| compound | symmetry | case | theory | remark | result | lab value |
|---|---|---|---|---|---|---|
| Li₂CdSn | F4̄3m | - | r²SCAN | - | lowest zone-center optical phonon frequency (negative if imaginary) 126.8 1/cm | - |
| In₇P₂AsSb₄ | R3m | - | PET-MAD-S 1.6 (machine-learned potential) | - | bulk modulus 49 GPa | - |
| La₂GaAl₂Sn | P6̄m2 | - | HSE | - | DOS near E_F (about ±0.2 eV) 0.338 states/eV per atom | - |
| MgGe3S2Se2 | R-3m | - | r²SCAN+rVV10 | doubtful: it includes the strain energy of another functional's geometry | formation energy -0.5 eV per atom | - |
| MgRhF₆ | P3̄ | - | r²SCAN | - | formation energy -2.4 eV per atom | - |
| Ge₃S₂Te₄ | P3m1 | pressurized to 3 GPa | DFT-LDA | - | average volume per atom 23 A^3/atom | - |
| PtNi3S6 | R-3 | R-3 order with 12% unlike pairs | HSE | doubtful: it includes the strain energy of another functional's geometry | formation energy -0.3 eV per atom | - |
| Ti₄RhCo₃ | P4/mmm | - | GGA-PBEsol | - | formation energy -0.5 eV per atom | - |
| ScMn₂P₂ | I4/mmm | - | optPBE-vdW | - | net magnetic moment μ 0.3 Bohr magnetons per atom | - |
| C₃₂H₂₂Br₂O₂ | P1̄ | pressurized to 2 GPa | HSE06+D3(BJ) | - | calculated band gap 3.6 eV | - |
| LaCu₃Al₂ | P6/mmm | in the LaAg₃Al₂ lattice | PBEsol+SOC | - | DOS near E_F (about ±0.2 eV) 0.571 states/eV per atom | - |
| TiO₂ (titanium dioxide) | P3₁21 | - | AM05+U | - | average volume per atom 20 A^3/atom | TiO2 (P42/mnm): volume 10.41 Å³/atom (diffraction) |
| Nb₁₁Mo | Immm | - | PET-MAD-S 1.6 (machine-learned potential) | - | formation energy 0.0 eV per atom | - |
| MgHg3Se3Te | Pmm2 | - | SCAN | - | average volume per atom 24 A^3/atom | - |
| U₂PN₂ | P3̄m1 | - | OFR2 | doubtful | formation energy -1.5 eV per atom | - |
| beta-SnSe | Cmcm | - | r²SCAN | doubtful: it includes the strain energy of another functional's geometry | formation energy -0.4 eV per atom | formation enthalpy -94.5 kJ/mol (β, 298 K) |
| MgCuP | P4/nmm | - | HSE12 | - | lowest zone-center optical phonon frequency (negative if imaginary) 120.8 1/cm | - |
| SiSn | P-3m1 | -1% uniaxial strain along [11-20] | SG4 | - | average volume per atom 27 A^3/atom | - |
| ordered InAs₀.₈₇₅Sb₀.₁₂₅ | I4̄2m | - | MACE-MPA-0 (machine-learned potential) | without LO-TO splitting | highest optical phonon frequency at Γ 210 1/cm | - |
| Zr₂CrWTa₄C₈ | P1̄ | under biaxial strain of -1.5% in the (001) plane | r²SCAN | - | net magnetic moment μ 0.1 Bohr magnetons per atom | - |
| La₃Pd₄Cu₄ | Immm | - | r²SCAN | - | θ_D from elastic constants 215.6 K | - |
| ordered Ga₀.₅In₀.₅CrO₄ | P3̄m1 | - | r²SCAN | without LO-TO splitting | highest optical phonon frequency at Γ 1027 1/cm | - |
| Sc₂SnN | P6₃/mmc | - | GGA-PBEsol | without LO-TO splitting | highest optical phonon frequency at Γ 487 1/cm | - |
| VNiSi | Pnma | uniaxial [001] strain of -2.4% | r²SCAN | - | lattice parameter a 5.979 angstrom; b-axis length 3.544 angstrom; cell length c 6.722 angstrom; mass density 6.421 g/cc; mean NN distance 2.313 angstrom; min. Si–1NN distance 2.231 angstrom | VNiSi (Pnma): a = 5.956 Å (powder, Guinier X-ray diffraction, on the paper's own axes) |
| RbVS₂ | R3̄m | - | GGA-PBEsol | - | formation energy -1.0 eV per atom | - |
| Li₂HgSiS₂Se₂ | Fmm2 | - | PET-MAD-S 1.6 (machine-learned potential) | - | Voigt–Reuss–Hill shear modulus 18.84 GPa; VRH-averaged elastic modulus E 48.76 GPa; polycrystalline Poisson's ratio ν (Hill average) 0.294; polycrystalline longitudinal sound velocity 3.868 km s⁻¹; speed of sound (shear waves, polycrystal) 2.089 km s⁻¹; θ_D from elastic constants 246.5 K | - |
| BaNi₃Si | P4/nmm | - | HSE | - | formation energy -0.1 eV per atom | - |
| NaCrSe2 | P-3m1 | at 4.5 GPa | r²SCAN | - | net magnetic moment μ 0.8 Bohr magnetons per atom | NaCrSe2 (R-3m) at ambient pressure: saturation moment per atom 0.75 μB (single crystal, in a saturating field, 2 K, SQUID magnetometry) |
| Y3InAlN5 | R3m | on the lattice of Sc3InAlN5 | revTPSS | - | harmonic average of the effective mass of holes over crystal directions 0.628 m₀ | - |
| InSnO₃ | P3̄1m | under biaxial strain of -1.6% in the (0001) plane | GGA-PBEsol | - | onset of the high-absorption region (α ≥ 10/μm) 2.706 eV; reflectivity at 589 nm 16.81 %; index of refraction n for 589 nm light 2.354; optical constant k at λ = 589 nm 0.264; index of refraction n for 193 nm light 1.770; optical constant k at λ = 193 nm 0.798 | - |
| Ga₄AlBAs₆ | P3m1 | under biaxial strain of +2% in the (112̄0) plane | r²SCAN0 | - | calculated band gap 1.4 eV | - |
| Mn | P63/mmc | at 15 GPa | PET-OMAD-S (machine-learned potential) | - | average volume per atom 10 A^3/atom | Mn (I-43m) at ambient pressure: volume 12.21 Å³/atom (298 K, diffraction) |